{"compound": "BaSrRu2O6", "space_group": "Imm2", "system": "+1.5% uniaxial strain along [010]", "method": "PBEsol", "cell volume per atom [Å3/atom]": 12}
{"compound": "Te-I", "system": "-1.5% [11-20] uniaxial strain", "method": "PBE", "cell volume per atom [Å3/atom]": 35, "lab value": "unstrained Te (P3121): volume 33.99 Å³/atom (diffraction)"}